a (11-20)-oriented SnCuAuAg surface (space group P3m1, no. 156) (4.2 Å slab) was studied in DFT (r2SCAN), where its work function equals 4.37 eV.

a (001)-oriented In2Ni3Sb2 surface (space group C2/m, no. 12) (15.4 Å slab) was studied in WC, where its work function equals 4.34 eV.

A slab model of the (100) surface of VO2 (t ≈ 11 Å, outermost O atoms replaced with Se) was studied in DFT-LDA, where its work function equals 5.09 eV.

A slab model of the (100) surface of MoTa (with a thickness of about 10 Å) was studied in vdW-DF-cx, where its work function equals 4.06 eV.

a (111)-oriented Pd surface (space group Fm-3m, no. 225) (11.4 Å slab) was studied in DFT (PBEsol), where its work function equals 5.36 eV. In experiments on it, the work function is 5.67 eV ((111) face, from a review of measurements).

a (100)-oriented RhO2 surface (space group P4_2/mnm, no. 136) (4.5 Å slab) was studied in DFT (PBE), where its work function equals 6.32 eV.

Within DFT-LDA, a free-standing 2D crystal of Ti3TeS2Se3 (remark: doubtful) is found to have a work function of 5.47 eV.

Within DFT (PBEsol), a (111)-oriented face-centered cubic Ag surface (14.0 Å slab) is found to have a work function of 4.57 eV. Experiment gives it a work function of 4.72 eV (fcc, (111) face, photoelectric measurement).

a (11-20)-oriented FeZnTe2 surface (space group P-3m1, no. 164) (10.4 Å slab) was studied in DFT (PBEsol) (remark: doubtful), where its work function equals 4.48 eV.

Within DFT-LDA, a slab model of the (10-10) surface of ZrN (t ≈ 8 Å, outermost N atoms replaced with As) is found to have a work function of 5.05 eV.

The (001) surface of MnP-type NiSi (space group Pnma) (13.7 Å film) was studied in DFT (PBE), where its work function equals 4.40 eV. Experiment gives NiSi (Pnma) a work function of 4.82 eV.

a (100)-oriented MnRbTe2 surface (space group I-4m2, no. 119) (6.5 Å slab) was studied in AM05, where its work function equals 3.52 eV.

Within DFT (PBE), the (110) surface of CoRu (space group P4/mmm) (7.2 Å film) is found to have a work function of 4.64 eV.

Within DFT (PBE), the (10-10) surface of MoAl5 (space group P6322) (12.8 Å film) is found to have a work function of 4.05 eV.

Within DFT-LDA, a (110)-oriented TaHfSi surface (space group Fmmm, no. 69) (8.9 Å slab) is found to have a work function of 4.06 eV.

A slab model of the (100) surface of Nb2C (t ≈ 11 Å, outermost Nb atoms replaced with W) was studied in DFT-LDA, where its work function equals 4.42 eV.

The (100) surface of NbP (space group I41md) (8.4 Å film) was studied in optB88-vdW, where its work function equals 4.94 eV.

A (001) film of InTe (about 9 Å thick, with Cd for the outermost In) was studied in DFT (r2SCAN), where its work function equals 4.43 eV.

Within DFT (PBEsol), a (010)-oriented Ti2SO surface (space group Imm2, no. 44) (9.2 Å slab) is found to have a work function of 3.66 eV.

Within DFT (PBEsol), the (111) surface of vacancy-ordered double perovskite Rb2WCl6 (space group Fm-3m) (11.4 Å film) is found to have a work function of 4.00 eV.

a (11-20)-oriented RuNi surface (space group R-3m, no. 166) (6.6 Å slab) was studied in WC, where its work function equals 4.33 eV.

The (110) surface of rock-salt LuS (space group Fm-3m) (7.5 Å film) was studied in DFT (PBEsol), where its work function equals 3.17 eV.

Within DFT (PBE), a (110)-oriented surface of monteponite (CdO) (10.1 Å slab) is found to have a work function of 4.95 eV.

Within optB86b-vdW, a (010)-oriented SnCuAg2 surface (space group P2_1/m, no. 11) (9.1 Å slab) is found to have a work function of 4.62 eV.